Computed values

compound	symmetry	functional	average volume per atom [A^3/atom]	measured
SnNiSr	C2/m	DFT (r2SCAN)	25	-
PdYLa	P2_1/c	DFT (r2SCAN)	29	-
diarsenic trioxide	P4_2/n	r²SCAN+rVV10	17	As2O3 (P21/c): volume 16.34 Å³/atom (298 K, diffraction)
Ca2Mg3In5	Ibam	DFT (r2SCAN)	27	-